r²SCAN, at 300 K with vibrations run on TcPdAs6 (Pn-3) finished: r2SCAN volume at 300 K including vibrational effects = 20.06 Å³/atom
r2SCAN run on rhombohedral Y2Mn3Fe (No. 166) finished: maximum local moment m_max = 3.83 Bohr magnetons, μ_0M = 0.00 T, magnitude of the spin polarization at the Fermi level = 0.00 %, energy of the lowest non-ferromagnetic order relative to the ferromagnetic state = -125 meV per magnetic atom
r2SCAN run on cubic Ti2VTc (331) (No. 225) finished: electron work function = 3.91 eV
r²SCAN's bands fitted to HSE06's (with spin-orbit coupling) run on MgZn2As2 (P-3m1), temperature: 300, bands: hse06, carriers: electrons, doping: 19 finished: energy gap E_g of the band structure used, at the HSE06+SOC level = 0.58 eV
r2SCAN run on La2Ti2SiO9 (C2/m) finished: optical dielectric constant calculated with r2SCAN = 4.54
PBEsol run on hexagonal Hf8S (No. 189) finished: mean atomic volume = 20.3 Å³/atom
HSE06+D3, of the electrons alone, at long wavelengths run on rhombohedral TeSe2 (No. 166) finished: optical anisotropy Δn = 1.744, optical index n = 4.127
r2SCAN run on monoclinic Al3BS6 (No. 14) finished: mean atomic volume = 23.1 Å³/atom
HSE06 run on tetragonal SnI2 (No. 136) finished: calculated E_g (direct) = 2.09 eV [measured: SnI2 (layered 2H-PbI2 type (1T) monolayer, P-3m1): band gap 2.94 eV (monolayer, film, scanning tunnelling spectroscopy)]
r2SCAN run on orthorhombic Cu2Pt4SiB2S10 (010) (No. 17) finished: surface energy σ = 0.74 J/m^2
r2SCAN run on rhombohedral V7O12 (No. 148) finished: mean atomic volume = 9.6 Å³/atom
r2SCAN run on tetragonal BiOI finished: mean atomic volume = 25.7 Å³/atom [measured: volume 24.34 Å³/atom (295 K, diffraction)]
Boltzmann equation in the hybrid HSE06 run on hexagonal Sr3Nb3Mo4S14F3 (No. 174), temperature: 300 finished: average lattice thermal conductivity at 300 K from the Boltzmann transport equation (HSE06) = 2.49 W m-1 K-1, smallest principal value of the lattice thermal conductivity tensor at 300 K (HSE06) = 0.18 W m-1 K-1, lattice thermal conductivity anisotropy κ_max/κ_min at 300 K (HSE06) = 19.7, average frequency-normalised phonon broadening at 300 K at the HSE06 level = 3.7 %, off-diagonal fraction κ_OD/κ_L at 300 K from phonon Boltzmann transport at the HSE06 level = 14.20 %
r2SCAN run on tetragonal Sr2Rh3Al10Si4 (No. 139) finished: mass density = 4.19 g/cm3, signed distance to the hull of all other phases (positive above) = 28 meV atom⁻¹, atomization energy per atom = 4.52 eV/atom, electronic density of states at the Fermi level N(E_F) = 0.25 per eV per atom
r2SCAN run on Cs3Hf3Ge3TaO16 (R3m), (11-20) surface finished: surface energy σ = 1.17 J/m^2
r²SCAN+rVV10 run on trigonal PbBi3Te2 (No. 164) finished: formation energy = -0.13 eV/atom
r2SCAN run on hexagonal CuAlSi (No. 194) finished: mass density = 4.73 g/cm3, signed distance to the hull of all other phases (positive above) = 381 meV atom⁻¹, atomization energy per atom = 3.83 eV/atom, electronic density of states at the Fermi level N(E_F) = 0.41 per eV per atom
r2SCAN run on hexagonal La3ThSi8 (No. 191) finished: G = 30.4 GPa, Young's modulus = 82 GPa
r²SCAN+rVV10 run on rhombohedral Cu3Au3Ta2Te8 (No. 160) finished: G = 21 GPa, Young's modulus = 52 GPa
r2SCAN run on tetragonal TbMoN3 (No. 80) finished: G = 70 GPa, Young's modulus = 182 GPa
r2SCAN run on Mn5Fe3Si16 (Cm) finished: calculated E_g (direct) = 0.38 eV
r²SCANh, of the electrons alone, at long wavelengths run on Zn3Si2As6H4 (I-42d) finished: optical index n = 2.815, optical anisotropy Δn = 0.052
r²SCAN+rVV10 run on orthorhombic RbK2InAs2 (No. 72) finished: formation energy = -0.58 eV/atom
HSE06 run on orthorhombic BaBe2S3 (No. 63) finished: calculated E_g (direct) = 3.98 eV
r2SCAN run on trigonal BeTiN2 (No. 156) finished: G = 134 GPa, Young's modulus = 339 GPa
HSE06 run on orthorhombic ZnMnSnN3 (No. 21), temperature: 300 (remark: without scattering by spins, k-mesh untested) finished: maximum directional lattice thermal conductivity κ_lat at T = 300 K (BTE with HSE06 force constants) = 28.85 W m-1 K-1, κ_L,avg (300 K, isotopically pure, BTE, HSE06) = 27.12 W m-1 K-1, phonon thermal conductivity along a at 300 K from the BTE with HSE06 force constants = 28.85 W m-1 K-1, lattice contribution to the thermal conductivity along b at 300 K (Boltzmann transport, HSE06 hybrid functional) = 21.71 W m-1 K-1, c-axis κ_l at T = 300 K obtained by solving the BTE at the HSE06 level = 27.02 W m-1 K-1
r2SCAN run on BN (P63mc) finished: optical dielectric constant calculated with r2SCAN = 3.14 [measured: BN (phase not stated): electronic permittivity 4.5]
Eliashberg theory (on r²SCAN's linear response, with PBEsol's spin-orbit correction) run on tetragonal BaPt2Be2 (No. 139), spin-orbit: if heavy finished: superconducting transition temperature from isotropic Eliashberg theory = 0.0 K, superconducting transition temperature from anisotropic Eliashberg theory in r2SCAN, including any correction for spin-orbit coupling = 0.0 K, dimensionless e-ph coupling constant = 0.21, logarithmic moment ω_log of the Eliashberg spectral function at the r2SCAN level, after any spin-orbit correction = 16.5 meV, Sommerfeld coefficient γ (r2SCAN, SOC-corrected where applicable) = 3.71 mJ/(mol K²), λ⟨ω²⟩ (r2SCAN, with any SOC correction) = 199 meV²
r2SCAN run on orthorhombic Ac2Te3S2 (No. 63) finished: transport spin polarization (negative if minority spins dominate) = 0.00 %, smallest principal value of the plasma frequency tensor = 0.13 eV, maximum directional plasma frequency ω_p,max = 7.23 eV, resistivity × mean free path (ρλ) = 22.9 10⁻¹⁶ Ω m², ρλ along the best axis = 15.1 10⁻¹⁶ Ω m², RMS Fermi velocity v_F,rms = 15.24 10⁵ m/s
Boltzmann equation in r²SCAN run on tetragonal ReGaSi (No. 129), temperature: 300 finished: isotropic average of the lattice thermal conductivity at 300 K at the r2SCAN level = 15.0 W m-1 K-1, worst-direction phonon thermal conductivity k_ph at 300 K (Boltzmann transport, r2SCAN) = 10.89 W m-1 K-1, lattice thermal conductivity anisotropy ratio κ_max/κ_min at 300 K (BTE, r2SCAN) = 1.57, average relative linewidth ⟨Γ/ω⟩ at 300 K from the r2SCAN phonon Boltzmann equation = 0.67 %, coherence fraction κ_C/(κ_P + κ_C) at 300 K from r2SCAN BTE calculations = 0.91 %
r2SCAN run on monoclinic OsPtBeSi (No. 4) finished: magnetic moment = 0.00 Bohr magnetons per atom
r2SCAN run on cubic Y3Ga3Al2O12 (110) (No. 230) finished: surface energy σ = 2.19 J/m^2